{"formula": "W2Mo3Ni", "sg": "Pmmm", "xc": "optB88-vdW", "electronic DOS in a window of about ±0.2 eV centered on the Fermi energy [states/eV per atom]": 1.053}
{"formula": "Ti₂AlC MAX phase", "sg": "P6₃/mmc", "case": "-2% [11̄00] uniaxial strain", "xc": "DFT (r2SCAN)", "electronic DOS in a window of about ±0.2 eV centered on the Fermi energy [states/eV per atom]": 0.332, "strain energy per atom [meV/atom]": 5.446, "σ_uniaxial (tensile > 0) [GPa]": -6.364}
{"formula": "TaSn₂S₆", "sg": "R3̄", "case": "strained +0.75% in shear between [112̄0] and [0001]", "xc": "hybrid DFT (HSE06)", "electronic DOS in a window of about ±0.2 eV centered on the Fermi energy [states/eV per atom]": 0.190}
{"formula": "V₇Mo", "sg": "P4/mmm", "xc": "hybrid DFT (HSE06)", "electronic DOS in a window of about ±0.2 eV centered on the Fermi energy [states/eV per atom]": 1.154}
{"formula": "Y₄Co₄Ga", "sg": "C2/m", "xc": "DFT (r2SCAN)", "electronic DOS in a window of about ±0.2 eV centered on the Fermi energy [states/eV per atom]": 0.946, "Voigt–Reuss–Hill shear modulus [GPa]": 27.91, "Hill-averaged Young's modulus [GPa]": 75.63, "isotropic Poisson ratio (VRH)": 0.355, "speed of sound (longitudinal, polycrystalline) [km s⁻¹]": 4.389, "polycrystalline shear wave velocity [km s⁻¹]": 2.082}
{"formula": "Ni2In-type MnFeGe", "case": "+1% [11̄00] uniaxial strain", "xc": "DFT (PBEsol)", "electronic DOS in a window of about ±0.2 eV centered on the Fermi energy [states/eV per atom]": 0.749, "spin polarisation near the Fermi level [%]": 1.05, "max. atomic spin moment m_s [μB]": 2.210, "strain energy per atom [meV/atom]": 0.770, "σ_uniaxial (tensile > 0) [GPa]": 2.068}
{"formula": "HfFePb₂O₆", "sg": "Fm3̄m", "xc": "DFT (r2SCAN)", "electronic DOS in a window of about ±0.2 eV centered on the Fermi energy [states/eV per atom]": 0.149, "spin polarisation near the Fermi level [%]": 99.99, "max. atomic spin moment m_s [μB]": 3.479}
{"formula": "PdCo₂Pt₅Ni₂", "sg": "P2/m", "case": "+1% [100] uniaxial strain", "xc": "DFT (PBEsol)", "electronic DOS in a window of about ±0.2 eV centered on the Fermi energy [states/eV per atom]": 1.187, "spin polarisation near the Fermi level [%]": -47.96, "max. atomic spin moment m_s [μB]": 1.931, "strain energy per atom [meV/atom]": 1.202, "σ_uniaxial (tensile > 0) [GPa]": 2.935}
{"formula": "ZrTi₂Si₂", "sg": "P4/mbm", "case": "-3% uniaxial deformation along [001], cell otherwise fixed", "xc": "OFR2", "electronic DOS in a window of about ±0.2 eV centered on the Fermi energy [states/eV per atom]": 0.758}
{"formula": "Mg4Pt3In", "sg": "P4/mmm", "xc": "hybrid DFT (HSE06)", "electronic DOS in a window of about ±0.2 eV centered on the Fermi energy [states/eV per atom]": 0.270}
{"formula": "NbSn2SSe5", "sg": "P3m1", "xc": "DFT (LDA)", "electronic DOS in a window of about ±0.2 eV centered on the Fermi energy [states/eV per atom]": 0.297}
{"formula": "MoAu₂", "sg": "Immm", "xc": "DFT (PBEsol)", "electronic DOS in a window of about ±0.2 eV centered on the Fermi energy [states/eV per atom]": 1.214, "average v_F [10⁵ m/s]": 2.792, "Voigt–Reuss–Hill shear modulus [GPa]": 54.45, "Hill-averaged Young's modulus [GPa]": 150.8, "isotropic Poisson ratio (VRH)": 0.385, "speed of sound (longitudinal, polycrystalline) [km s⁻¹]": 4.176}
{"formula": "BiInAs2", "sg": "R3m", "xc": "r²SCAN+rVV10", "electronic DOS in a window of about ±0.2 eV centered on the Fermi energy [states/eV per atom]": 0.457, "average v_F [10⁵ m/s]": 6.100}
{"formula": "TiCu₂Al", "sg": "P4/mmm", "xc": "DFT (r2SCAN)", "electronic DOS in a window of about ±0.2 eV centered on the Fermi energy [states/eV per atom]": 0.475, "average v_F [10⁵ m/s]": 5.885, "spin polarisation near the Fermi level [%]": 10.47, "Voigt–Reuss–Hill shear modulus [GPa]": 73.66, "Hill-averaged Young's modulus [GPa]": 187.9, "single-crystal elastic constant C11 [GPa]": 213.8}
{"formula": "MgPtNiIn", "sg": "F4̄3m", "case": "external pressure of 6 GPa", "xc": "WC+SOC", "electronic DOS in a window of about ±0.2 eV centered on the Fermi energy [states/eV per atom]": 0.493, "average v_F [10⁵ m/s]": 6.701}
{"formula": "TaPt₂Pd", "sg": "Pmmn", "case": "biaxially strained by +1.6% in the (001) plane", "xc": "hybrid DFT (HSE06)", "electronic DOS in a window of about ±0.2 eV centered on the Fermi energy [states/eV per atom]": 0.311}
{"formula": "UCu₂P₂", "sg": "P3̄m1", "case": "biaxially strained by +1.5% in the (101̄0) plane", "xc": "hybrid DFT (HSE06)", "electronic DOS in a window of about ±0.2 eV centered on the Fermi energy [states/eV per atom]": 0.022, "spin polarisation near the Fermi level [%]": 99.29, "max. atomic spin moment m_s [μB]": 1.856, "experiment": "unstrained UCu2P2 (P-3m1): ordered moment = 2 μB (for U)"}
{"formula": "NdNiAl₂", "sg": "Cmcm", "case": "+2% [001] uniaxial strain", "xc": "DFT (PBEsol)", "electronic DOS in a window of about ±0.2 eV centered on the Fermi energy [states/eV per atom]": 1.711, "spin polarisation near the Fermi level [%]": 65.97, "max. atomic spin moment m_s [μB]": 3.117, "σ_uniaxial (tensile > 0) [GPa]": 1.637}
{"formula": "Fe₃Ge", "sg": "Pm3̄m", "case": "-1% [001] uniaxial strain", "xc": "SCAN+rVV10", "electronic DOS in a window of about ±0.2 eV centered on the Fermi energy [states/eV per atom]": 0.432, "average v_F [10⁵ m/s]": 4.938, "spin polarisation near the Fermi level [%]": 11.81, "max. atomic spin moment m_s [μB]": 2.624, "strain energy per atom [meV/atom]": 0.477, "σ_uniaxial (tensile > 0) [GPa]": -1.865, "experiment": "unstrained Fe3Ge (Pm-3m): ordered moment = 2.2 μB (for Fe, magnetization and Mossbauer spectroscopy)"}
{"formula": "Pb2CdTe3", "sg": "I4/mmm", "xc": "MS-PBEl", "electronic DOS in a window of about ±0.2 eV centered on the Fermi energy [states/eV per atom]": 0.143}
{"formula": "CoN", "sg": "F-43m", "case": "+2% biaxial strain in the (110) plane", "xc": "DFT (PBEsol)", "electronic DOS in a window of about ±0.2 eV centered on the Fermi energy [states/eV per atom]": 0.725, "average v_F [10⁵ m/s]": 4.876, "strain energy per atom [meV/atom]": 6.137, "direction-averaged in-plane stress σ_ip (positive for tension) [GPa]": 5.681}
{"formula": "NbWGe₂Si₂", "sg": "C2/m", "case": "biaxially strained by -0.8% in the (001) plane", "xc": "revTPSS", "electronic DOS in a window of about ±0.2 eV centered on the Fermi energy [states/eV per atom]": 0.265}
{"formula": "PtCu₅Al₄", "sg": "P3m1", "case": "biaxially strained by -2.4% in the (0001) plane", "xc": "DFT (PBEsol)", "electronic DOS in a window of about ±0.2 eV centered on the Fermi energy [states/eV per atom]": 0.298, "strain energy per atom [meV/atom]": 14.07, "direction-averaged in-plane stress σ_ip (positive for tension) [GPa]": -7.382}
{"formula": "NiAs-type AlAs", "case": "+2% (0001) biaxial strain, out-of-plane dimension fixed", "xc": "AM05", "electronic DOS in a window of about ±0.2 eV centered on the Fermi energy [states/eV per atom]": 0.199, "average v_F [10⁵ m/s]": 7.043, "strain energy per atom [meV/atom]": 8.104, "direction-averaged in-plane stress σ_ip (positive for tension) [GPa]": 3.620}
{"formula": "ZrNb", "sg": "Pmm2", "xc": "hybrid DFT (HSE06)", "electronic DOS in a window of about ±0.2 eV centered on the Fermi energy [states/eV per atom]": 1.227}
{"formula": "Ni₃O", "sg": "P6₃22", "xc": "DFT (LDA)", "electronic DOS in a window of about ±0.2 eV centered on the Fermi energy [states/eV per atom]": 1.377, "max. atomic spin moment m_s [μB]": 0.000}
{"formula": "SiTe", "sg": "Imma", "xc": "r²SCAN+D3(BJ)", "electronic DOS in a window of about ±0.2 eV centered on the Fermi energy [states/eV per atom]": 0.105}
{"formula": "NiWSb₂", "sg": "P6₃/mmc", "xc": "r²SCAN+rVV10", "electronic DOS in a window of about ±0.2 eV centered on the Fermi energy [states/eV per atom]": 0.375}
{"formula": "Ta3Nb2C5", "sg": "Immm", "case": "+2.25% biaxial strain in the (010) plane", "xc": "r²SCAN+SOC", "electronic DOS in a window of about ±0.2 eV centered on the Fermi energy [states/eV per atom]": 0.345}
{"formula": "Sc₄S₃", "sg": "Cmmm", "xc": "DFT (r2SCAN)", "electronic DOS in a window of about ±0.2 eV centered on the Fermi energy [states/eV per atom]": 0.487}
{"formula": "LiTiPb2O6", "sg": "R3", "case": "+3% uniaxial strain along [1-100], other dimensions held", "xc": "DFT (PBEsol)", "electronic DOS in a window of about ±0.2 eV centered on the Fermi energy [states/eV per atom]": 0.280, "strain energy per atom [meV/atom]": 5.466, "σ_uniaxial (tensile > 0) [GPa]": 5.031}
{"formula": "Zr2IrNi3Si4", "sg": "P-4m2", "case": "-0.5% biaxial strain in the (001) plane", "xc": "hybrid DFT (HSE06)", "electronic DOS in a window of about ±0.2 eV centered on the Fermi energy [states/eV per atom]": 0.234}